| formula | space group | system | observed | functional | remark | result |
|---|---|---|---|---|---|---|
| rhombohedral Ba<sub>2</sub>Pt<sub>6</sub>SnB | R-3m | - | - | r2SCAN | - | V<sub>zz</sub> at the Ba nucleus -0.94 ×10²¹ V/m²; modulus of the barium nuclear quadrupole coupling e²Qq/h 5.37 MHz; highest pure quadrupole resonance frequency of barium 2.68 MHz; V<sub>zz</sub> at the Pt nucleus -16.2 ×10²¹ V/m²; EFG asymmetry parameter η at the Pt site 0.02 |
| ZnSnO2 | C2/m | electrons | - | r2SCAN + SOC | - | S (300 K, doping 1e+21 cm⁻³) -27 μV K⁻¹ |
| hexagonal KTl | P6<sub>3</sub>/mmc | - | - | r2SCAN + SOC | The undoped crystal's own electrons and holes change the coefficient by 10 μV/K or more up to 10²⁰ per cm³ at 300 K, up to 10²⁰ at 600 K and up to 10²⁰ at 900 K, and the second set's often at heavier doping and lower temperature too. Those values, of which some even have their sign reversed, hang on the overlap, and on giving electrons and holes the same relaxation time. r2SCAN can close a real gap | undoped Seebeck coefficient α at 300 K (scattering rate ∝ DOS) -29 μV K⁻¹; undoped Seebeck coefficient α at 600 K (scattering rate ∝ DOS) -19 μV K⁻¹; undoped Seebeck coefficient α at 900 K (scattering rate ∝ DOS) -4 μV K⁻¹ |
| tetragonal Ni<sub>2</sub>Pt<sub>9</sub>Au | P4/mmm | - | - | r2SCAN + SOC | - | m<sub>L</sub>(Ni) with spins along the c direction 0.026 μB |
| monoclinic Ba<sub>8</sub>SbP<sub>4</sub> | C2/m | - | - | r2SCAN+rVV10 | - | net magnetization 0.00 μB per atom |
| Sr3GeO5 | P4/ncc | interstitial Ge | - | r2SCAN with HSE06 band edges | further charges may be stable | classical activation energy for non-radiative capture of a hole by the defect with charge 0 0.27 eV |
| orthorhombic CuAuSb<sub>2</sub> | Amm2 | - | - | r2SCAN | - | modulus of the gold nuclear quadrupole coupling e²Qq/h 209 MHz; highest pure quadrupole resonance frequency of gold 104 MHz |
| Al<sub>0.5625</sub>Ga<sub>0.4375</sub>As<sub>0.3125</sub>Sb<sub>0.6875</sub>/In<sub>0.1875</sub>Al<sub>0.3125</sub>Ga<sub>0.5</sub>Sb on InAs(001) | - | - | - | HSE06 + SOC | - | conduction band offset of In<sub>0.1875</sub>Al<sub>0.3125</sub>Ga<sub>0.5</sub>Sb with respect to Al<sub>0.5625</sub>Ga<sub>0.4375</sub>As<sub>0.3125</sub>Sb<sub>0.6875</sub> -0.001 eV |
| orthorhombic LiLaGe<sub>2</sub> | Pnma | p-type conduction | - | r2SCAN + SOC | The undoped crystal's own electrons and holes change the coefficient by 10 μV/K or more up to 10²¹ per cm³ at 300 K, up to 10²¹ at 600 K and up to 10²¹ at 900 K, and the second set's often at heavier doping and lower temperature too. Those values, of which some even have their sign reversed, hang on the overlap, and on giving electrons and holes the same relaxation time. r2SCAN can close a real gap. HSE06 gives these bands no gap | S (600 K, doping 1e+21 cm⁻³) 2 μV K⁻¹ |
| cubic Zn<sub>4</sub>B<sub>6</sub>O<sub>13</sub> | I-43m | 300 K | thermal conductivity 30 W/(m K) (298 K) | r2SCAN | - | lattice thermal conductivity 29 W/m-K; lattice thermal conductivity κ<sub>l</sub> in the absence of isotopic disorder 29 W/m-K; lattice thermal conductivity at a grain size of 100 nm 9.2 W/m-K; lattice contribution to the thermal diffusivity 11 mm²/s; C<sub>V</sub>/V 2.56 MJ/(m³ K); heat-capacity-weighted phonon–phonon linewidth in per cent of frequency 0.86 |
| triclinic TlSrFe<sub>2</sub>Br<sub>8</sub> | P1 | - | - | HSE06 | - | calculated minimum direct energy gap 1.54 eV; calculated band gap in the presence of spin-orbit coupling 1.52 eV |
| Y2CoPt4Ge3 | P-4m2 | - | - | r2SCAN | - | V<sub>zz</sub> at the Co nucleus -1.05 ×10²¹ V/m²; modulus of the cobalt nuclear quadrupole coupling e²Qq/h 10.7 MHz; highest pure quadrupole resonance frequency of cobalt 2.29 MHz |